Calculated properties

formula & space group & system & functional & remark & result & lab value \\
\hline
Ca$_4$SeSF$_4$ & Cmmm, no. 65 & - & DFT (PBEsol) & - & volume 16.6 Å³ per atom & - \\
CuAg$_3$ & P$\bar{6}$m2, no. 187 & - & DFT (LDA) & - & formation energy 0.08 eV per atom & - \\
tetragonal barium peroxide & - & +4.5% shear strain between [001] and [110] & DFT (PBEsol) & without LO-TO splitting & highest zone-center phonon frequency 920 cm⁻¹ & unstrained BaO2 (I4/mmm): highest zone-centre phonon 843 cm⁻¹ (powder, Raman) \\
Nb$_8$TeS$_3$ & I4mm, no. 107 & - & HSE12s & doubtful: it includes the strain energy of another functional's geometry & energy of mixing from Nb2Te and Nb2S in the P4/nmm structure 1.379 meV/atom & - \\